{"compound": "AlAg2", "space_group": "I4/mmm", "method": "optB88-vdW", "mean atomic volume [Å3/atom]": 16.8}
{"compound": "VCoGe", "space_group": "P63/mmc", "system": "-1.6% equibiaxial strain in (0001)", "method": "HSE06", "calculated band gap [eV]": 0.00}
{"compound": "Bi2Br4ICl", "space_group": "Cm", "method": "MACE-MPA-0+D3(BJ) (machine-learned potential)", "mean atomic volume [Å3/atom]": 36.9}
{"compound": "Ga7P2N2Sb3", "space_group": "R3m", "method": "r²SCAN", "heat of formation [eV per atom]": -0.04}
{"compound": "Li2InCl3", "space_group": "P-4m2", "system": "at 4 GPa", "method": "r²SCAN", "remark": "without LO-TO splitting", "highest phonon wavenumber at q = 0 (without LO–TO splitting) [cm^-1]": 489}
{"compound": "tetragonal zirconium oxide", "measured": "volume 11.13 Å³/atom (diffraction)", "method": "r²SCAN", "mean atomic volume [Å3/atom]": 11.3}
{"compound": "Ti3Pd5", "space_group": "P4/mmm", "system": "-0.8% biaxial strain in the (110) plane", "method": "PBEsol", "remark": "without LO-TO splitting", "highest phonon wavenumber at q = 0 (without LO–TO splitting) [cm^-1]": 273}
{"compound": "Hf3Al2B4", "space_group": "R32", "system": "uniaxial strain ε = -1.6% along [1-100]", "method": "HSE06", "mean atomic volume [Å3/atom]": 12.3}
{"compound": "GeScSbSe", "space_group": "P3m1", "method": "LDA", "remark": "doubtful: the gap is so narrow that the bands may be inverted", "CBM effective mass [mₑ]": 1.33}
{"compound": "K3P (potassium phosphide)", "space_group": "P63/mmc", "method": "BLYP", "heat of formation [eV per atom]": -0.42}
{"compound": "La4O4TeS", "space_group": "Cmmm", "method": "PET-OMAD-S (machine-learned potential)", "transverse wave speed c_T in a polycrystalline solid [km s⁻¹]": 2.221, "Debye temperature derived from elastic moduli [K]": 270.2}
{"compound": "BaSrGe2O6", "space_group": "Fm-3m", "method": "r²SCAN", "remark": "doubtful", "harmonic mean of the directional hole effective masses [mₑ]": 0.967}
{"compound": "Mo2Al", "space_group": "Fmmm", "method": "PBEsol", "mean atomic volume [Å3/atom]": 15.1}
{"compound": "InGa3BP5", "space_group": "R3m", "method": "optPBE-vdW", "remark": "doubtful: the gap is so narrow that the bands may be inverted", "CBM effective mass [mₑ]": 0.18}
{"compound": "Hf3SSe4Te", "space_group": "P3m1", "system": "uniaxial strain ε = -0.5% along [11-20]", "method": "r²SCAN+D3(BJ)", "mean transverse normal strain [%]": 0.098}
{"compound": "TaAl2Cu", "space_group": "P4/mmm", "method": "RPA@r²SCAN", "heat of formation [eV per atom]": -0.26}